Computed values

Within PBEsol, dinickel boride (I4/mcm) is found to have a volume of 8 A^3/atom. Measurements on Ni2B (I4/mcm) find a volume of 8.82 Å³/atom (diffraction).

Within PBE, BaCaMn2O6 (P4/mmm) (+0.5% biaxial strain in the (001) plane) (remark: not the ground state) is found to have a volume of 12 A^3/atom.

Within PET-OMAD-S (machine-learned potential), ordered Zr0.5Ti0.5Cu (Amm2) (+1.6% biaxial strain in the (100) plane) is found to have a volume of 16 A^3/atom.

Within PBEsol, cubic perovskite barium titanate (-1.2% uniaxial strain along [110]) is found to have a volume of 12 A^3/atom. In the lab, unstrained BaTiO3 (Pm-3m) shows a volume of 13.61 Å³/atom (diffraction).